DFT results

crystal	symmetry	system	theory	remark	result	experiment
B1 tantalum monocarbide	-	-	DFT-PBE	without LO-TO splitting	top zone-centre optical mode 540 cm-1	-
BaNiS2	P4/nmm, no. 129	uniaxial strain ε = +2% along [001]	DFT-PBE	-	atomic volume 22.3 Å3/atom	unstrained BaNiS2 (P4/nmm): volume = 21.82 Å³/atom (diffraction)
NaCoF4	Cmmm, no. 65	-1% biaxial strain parallel to (001)	DFT-PBEsol	-	largest F–ligand distance in the first coordination shell 2.009 Å; ε⊥ (normal to the (001) plane) 0.556 %	-
Pd3Cd3Sb2	Pm, no. 6	+2% biaxial strain parallel to (010)	DFT (LDA)	-	total density of states (TDOS) at EF 0.408 states/eV per atom; total energy per atom referenced to zero strain 4.812 meV atom⁻¹; average in-plane stress (tensile positive) 1.842 GPa	-